DFT results

formula, space group, system, theory, remark, result, expt.
AgSbSn, "Pmc21, No. 26", -, HSE06, -, average DOS within approximately ±0.4 eV of the Fermi level 0.343 states/eV per atom, -
vanadyl arsenate (VAsO5), "P4/nmm, No. 129", -, PBEsol+U+D3(BJ)-ATM, -, minimum optical phonon frequency ω_min at the Γ point (imaginary modes negative) -85.65 cm⁻¹; ε∞ (isotropic average) 4.567; long-wavelength index of refraction (isotropic average) 2.137; extraordinary minus ordinary refractive index -0.421, -
K2PbTiTe4, "P2/m, No. 10", -, r2SCAN, -, average of the 6 shortest interatomic distances from the Ti site 2.865 Å, -
In2GaAlO6, "P-6m2, No. 187", at 20 GPa, r2SCAN, -, volume strain εV -7.902 %, -
L12 Pt3Ni, Pm-3m, +4.5% shear strain between [110] and [001], optB88-vdW, doubtful, strain energy 8.739 meV/atom, -
δ′-niobium mononitride, "P63/mmc, No. 194", -1.5% [1-100] uniaxial strain, HISS, -, computed energy band gap 0.00 eV, "unstrained NbN (δ, cubic, Fm-3m): band gap 0 eV (a metal, no gap)"
MgZnO2, Pmc21, -, r2SCAN, without LO-TO splitting, ω_max(Γ) 559 cm⁻¹, -
IrRhSn4, "P4/mmm, No. 123", -, SCAN, -, average DOS within approximately ±0.2 eV of the Fermi level 0.372 states/eV per atom, -
Li3AgTe, "P63/m, No. 176", -, HSE06, -, average DOS within approximately ±0.2 eV of the Fermi level 0.274 states/eV per atom, -
In3AlAs2Bi2, P3m1, -, PBEsol, -, minimum optical phonon frequency ω_min at the Γ point (imaginary modes negative) 16.03 cm⁻¹, -
ilmenite-type nickel titanium oxide, -, -, rVV10+U+SOC, not the ground state, magnetization M 0.40 μB/atom, "saturation moment per atom 0.446 μB (in a saturating field, 1.5 K, pulsed-field magnetisation)"
delafossite PdCoO2, R-3m, +1.2% biaxial strain in the (0001) plane, r2SCAN+SOC, -, average DOS within approximately ±0.2 eV of the Fermi level 0.126 states/eV per atom; strain energy 3.697 meV/atom; average in-plane stress (tensile positive) 4.718 GPa, -
Zr6MoW3, "Amm2, No. 38", -, PBEsol, -, elastic-constant Debye temperature TD 207.9 K, -
RbNa2SbO4, "I-42m, No. 121", -, PBEsol, -, bulk elastic modulus 39 GPa, -
MgHgZn2Te4, "P3m1, No. 156", -, HSE06, -, average electron effective mass 0.11 m_e, -
CaGe, "Cmcm, No. 63", under biaxial strain of +1.5% in the (001) plane, HSE06, -, minimum optical phonon frequency ω_min at the Γ point (imaginary modes negative) 77.12 cm⁻¹, -
Hf2MnRh, "P4/mmm, No. 123", -1.6% [110] uniaxial strain, PBEsol, -, V/N 15.8 Å³ per atom, -
CuY3N, "Pm-3m, No. 221", -, HSE06, -, average DOS within approximately ±0.2 eV of the Fermi level 1.197 states/eV per atom; C11 68.22 GPa; C12 93.81 GPa; C44 29.34 GPa, -
TaNi3Al2, P4/mmm, on the lattice of TaIr3Al2, r2SCAN, -, c-axis resistivity–mean free path product 10.22 10⁻¹⁶ Ω m², -
Ga4B3P7, R3m, -, PET-OMAD-S (machine-learned potential), -, E_form -0.18 eV per atom, -
MgZn2In2Se6, "P1, No. 1", under biaxial strain of +2% in the (100) plane, r2SCAN, -, V/N 27.2 Å³ per atom, -
pyrochlore lutetium titanate, -, under biaxial strain of +0.5% in the (001) plane, r2SCAN, -, strain energy 0.743 meV/atom; average in-plane stress (tensile positive) 2.081 GPa, -
BaAg5, "F-43m, No. 216", -, PBEsol, -, V/N 20.9 Å³ per atom, BaAg5 (P6/mmm): volume 22.42 Å³/atom (diffraction)
In3GaSe4, R3m, +3% biaxial strain in the (0001) plane, PET-OMAD-S+D3(BJ) (machine-learned potential), -, strain energy 12.45 meV/atom; average in-plane stress (tensile positive) 2.385 GPa, -